Computed values

Formula & Space group & System & Functional & Formation energy from the elements [eV/atom] & measured \\
\hline
CuAg$_2$PS$_4$ & Pmn2$_1$, No. 31 & - & DFT-HSE06 & -0.31 & - \\
ordered Ta$_{0.5}$Nb$_{0.5}$C & R$\bar{3}$m, No. 166 & - & DFT-PBEsol & -0.65 & - \\
V$_4$MgO$_8$ & Imm2, No. 44 & - & DFT-HSE06 & -2.66 & - \\
PuNi3-type GdFe3 & R-3m & - & DFT-r2SCAN & -0.01 & formation enthalpy -37.2 kJ/mol, or -0.09639 eV/atom (298 K, solution calorimetry in molten Al) \\
SnAc$_2$I$_2$ & R$\bar{3}$m, No. 166 & - & r2SCAN+rVV10 & -1.41 & - \\
Nd6Ge3Se14 & P3 & - & r2SCAN+rVV10 & -1.57 & - \\
IrSn3S & C2/c & - & r2SCAN+rVV10 & -0.38 & - \\
CaMg2Bi2 & P-3m1 & - & r2SCAN+rVV10 & -0.70 & - \\
HfPtAl & P-62c & - & DFT-r2SCAN & -1.12 & - \\
Cu15Sn4 & I-43d & - & DFT-r2SCAN & 0.06 & - \\
GaCoFe$_{14}$ & Cmmm, No. 65 & - & DFT-r2SCAN & -0.06 & - \\
Zn$_2$NiTi$_3$ & P4mm, No. 99 & - & DFT-r2SCAN & -0.27 & - \\
PrIrCl & R-3m & - & r2SCAN+rVV10 & -1.59 & - \\
Cu2MnTe2 & F-43m & - & r2SCAN+rVV10 & -0.23 & - \\
β-CdAu & - & - & DFT-r2SCAN & -0.21 & formation enthalpy -37.8 kJ/mol \\
Ni$_2$Ca$_3$Ge$_3$ & Cmcm, No. 63 & - & DFT-PBEsol & -0.60 & - \\
Ti$_{15}$YS$_{32}$ & R$\bar{3}$m, No. 166 & - & r2SCANh & -1.53 & - \\
Sn$_7$RhO$_{16}$ & R$\bar{3}$, No. 148 & - & r2SCANh & -1.62 & - \\
Y8RhPd8Bi7 & F-43m & - & DFT-r2SCAN & -0.93 & - \\
WZr$_6$Y$_{17}$O$_{36}$ & P1, No. 1 & - & DFT-r2SCAN & -3.60 & - \\
NbLaN$_2$ & Pnma, No. 62 & - & DFT-r2SCAN & -1.46 & - \\
SiS$_2$ & P6$_3$mc, No. 186 & - & r2SCAN+rVV10 & -0.65 & SiS2 (Ibam): formation enthalpy -250.6 kJ/mol (298 K) \\
Ni$_9$O$_{10}$ & P$\bar{1}$, No. 2 & - & r2SCAN+U+rVV10 & -1.13 & - \\
CrIr7N16 & P1 & - & DFT-r2SCAN & 0.24 & - \\
Ag$_3$Cu$_7$ & P4/mmm, No. 123 & - & DFT-r2SCAN & 0.05 & - \\
Cu$_2$SrGeSe$_4$ & Ama2, No. 40 & - & r2SCAN+rVV10 & -0.81 & - \\
Ca2Cu3 & Cmce & - & DFT-r2SCAN & -0.10 & - \\
Bi$_2$PdBa$_3$ & Pnma, No. 62 & - & r2SCAN+rVV10 & -1.05 & - \\
WSn$_2$O$_5$ & P2$_1$/c, No. 14 & - & DFT-r2SCAN & -1.86 & - \\
W$_2$Na$_3$N$_5$ & I4$_1$, No. 80 & - & DFT-r2SCAN & -0.59 & - \\
Al$_3$Zr$_7$C$_9$ & P6$_3$/mmc, No. 194 & spin polarisation off & DFT-r2SCAN & -0.82 & - \\
Mo$_2$ZnO$_4$ & Fd$\bar{3}$m, No. 227 & - & r2SCAN+U & -1.88 & - \\